Calculated properties

| formula | symmetry | case | theory | remark | result | measured |
|---|---|---|---|---|---|---|
| LaNiSi$_{2}$ | R$\bar{3}$m | - | MACE-MPA-0 (machine-learned potential) | - | ΔE$_{f}$ -0.8 eV per atom | - |
| AgAuSn | I4mm | - | DFT-r2SCAN | - | ΔE$_{f}$ 0.0 eV per atom | - |
| SrTl$_{2}$P$_{2}$ | P6$_{3}$/mmc | - | PET-OMAD-S (machine-learned potential) | - | V/N 27 Å3/atom | - |
| TiNbC | Cm | - | mBEEF | doubtful: the cell and its end members may not have kept one structure | mixing energy relative to Nb$_{2}$C and Ti$_{2}$C in the P$\bar{3}$m1 structure -4.436 meV/atom | - |
| Ca$_{2}$HgNSb | P4/mmm | - | vdW-DF3-opt2 | - | calculated band-gap energy 0.0 eV | - |
| rhombohedral Al4C3 | R-3m | +2.25% shear strain between [1-100] and [0001] | DFT-r2SCAN | - | static dielectric constant 16 | - |
| Rb$_{2}$AgAuTe$_{2}$ | P$\bar{6}$m2 | - | DFT-r2SCAN | - | ΔE$_{f}$ -0.8 eV per atom | - |
| Na$_{5}$LiO$_{6}$ | R32 | - | MACE-MPA-0 (machine-learned potential) | - | ΔE$_{f}$ -1.2 eV per atom | - |
| Ba2SrB2O6 | R-3m | - | DFT-PBEsol | - | calculated band-gap energy 3.6 eV | - |
| BiNbO$_{4}$ | C2/c | +2% equibiaxial strain in (001) | DFT-HSE06 | - | distance from Bi to its farthest first-shell neighbor 2.512 angstrom | - |
| BaRaCaSO$_{6}$ | F$\bar{4}$3m | - | DFT-PBEsol | - | V/N 13 Å3/atom | - |
| Ti$_{3}$S$_{2}$Te$_{4}$ | P3m1 | - | DFT (LDA) | - | V/N 23 Å3/atom | - |
| Ba$_{2}$MgS$_{2}$Cl$_{2}$ | I4/mmm | - | DFT-PBEsol | - | bulk modulus K 42 GPa | - |
| Cu2CdGeTe4 | I-42m | -0.8% uniaxial strain along [001] | DFT-r2SCAN | - | a-axis lattice constant 6.201 angstrom; lattice parameter c 11.90 angstrom; mass per unit volume 5.970 g cm⁻³; average nearest-neighbor distance ⟨d$_{NN}$⟩ 2.612 angstrom; shortest bond length from Cu to its first coordination sphere 2.570 angstrom; distance from Cu to its farthest first-shell neighbor 2.570 angstrom | unstrained Cu2CdGeTe4 (tetragonal, I-42m): a = 6.127 Å (X-ray diffraction), density 6.05 g/cm³ |
| Pd4AuSn | C2/m | -0.75% uniaxial strain along [001] | DFT-PBEsol | without LO-TO splitting | highest phonon wavenumber at q = 0 (without LO–TO splitting) 205 cm⁻¹ | - |
| GeSe | P3m1 | - | rVV10 | doubtful: it relaxed to a cell whose proportions differ from the given one's by over 8%; without LO-TO splitting | highest phonon wavenumber at q = 0 (without LO–TO splitting) 229 cm⁻¹ | GeSe (gamma, hexagonal layered, P63mc): highest zone-centre phonon 269 cm⁻¹ (Raman spectroscopy) |
| SnGe2STe2 | P3m1 | - | DFT-r2SCAN | - | V/N 27 Å3/atom | - |
| PtNiCu$_{6}$ | P4/mmm | - | WC | - | electronic density of states near the Fermi level (within about 0.2 eV) 0.538 states/eV per atom | - |
| InGaTe2 | Cm | - | PET-OMAD-S+D3(BJ) (machine-learned potential) | doubtful: it relaxed to a cell whose proportions differ from the given one's by over 8% | ΔE$_{f}$ -0.2 eV per atom | - |
| Ca$_{2}$AgCd | P4/mmm | - | DFT-r2SCAN | - | electronic density of states near the Fermi level (within about 0.2 eV) 0.724 states/eV per atom; intraband plasma frequency ω$_{p}$ (isotropic average) 6.206 eV; in-plane Drude plasma frequency 6.304 eV; ħω_p,c 6.005 eV; bulk resistivity × MFP, directional mean 10.28 10⁻¹⁶ Ω m²; in-plane ρ$_{0}$ × λ (⊥ c) 10.15 10⁻¹⁶ Ω m² | - |
| Fe2P | I4/mcm | - | PBEsol+DMFT | - | long-time d-shell moment in the paramagnet (maximum over sites) 0.975 Bohr magnetons; largest instantaneous d-electron local moment 1.944 Bohr magnetons; ratio of the quasiparticle effective mass to the band mass 2.514 | - |
| Li2Cu3Ni3 | Fmmm | - | DFT-PBEsol | - | electronic density of states near the Fermi level (within about 0.4 eV) 0.909 states/eV per atom; arithmetic mean of the Voigt and Reuss shear moduli 50.48 GPa; Young's modulus (Voigt–Reuss–Hill average) 134.4 GPa; max. Γ phonon freq. (computed cell) 472.7 cm⁻¹; Poisson's ratio (Hill) 0.331; v$_{L}$ (polycrystal) 5.235 km/s | - |
| Ta$_{2}$W$_{7}$ | P$\bar{3}$m1 | - | DFT-PBEsol | without LO-TO splitting | highest phonon wavenumber at q = 0 (without LO–TO splitting) 203 cm⁻¹ | - |
| CsNaSe | P4$_{2}$/mmc | - | DFT-PBEsol | without LO-TO splitting | highest phonon wavenumber at q = 0 (without LO–TO splitting) 138 cm⁻¹ | - |
| CH$_{5}$NO$_{2}$ | Pc | pressurized to 3 GPa | PBEsol+D3(BJ) | - | calculated band-gap energy 4.1 eV | - |
| NaAgAsCl$_{6}$ | C2 | - | DFT-r2SCAN | doubtful: two programs disagree under PBEsol | lattice parameter c 6.038 angstrom; average distance from the Na site to its 6 nearest neighbors 2.868 angstrom | - |
| CaRuO4 | I41/a | - | vdW-DF-cx | doubtful: the gap is so narrow that the bands may be crossed or inverted | calculated band-gap energy 0.0 eV | - |
| NbTiMn4 | F-43m | on the lattice of HfTiMn4 | DFT-r2SCAN | doubtful; without LO-TO splitting | highest phonon wavenumber at q = 0 (without LO–TO splitting) 370 cm⁻¹ | - |
| cubic inverse perovskite Ca$_{3}$GeO | - | pressurized to 2 GPa | BLYP | without LO-TO splitting | highest phonon wavenumber at q = 0 (without LO–TO splitting) 341 cm⁻¹ | - |
| PtGe3S4Se2Te2 | P1 | - | HSE06+D3(BJ) | - | electron effective mass m* 0.42 m_e | - |
| ZrIn$_{2}$Zn | I4/mmm | - | DFT-HSE06 | - | wavenumber of the lowest-lying optical phonon at the Brillouin zone centre (negative if imaginary) 74.57 cm⁻¹ | - |
| BeZn$_{3}$Te$_{4}$ | P$\bar{4}$m2 | - | DFT-PBEsol | without LO-TO splitting | highest phonon wavenumber at q = 0 (without LO–TO splitting) 459 cm⁻¹ | - |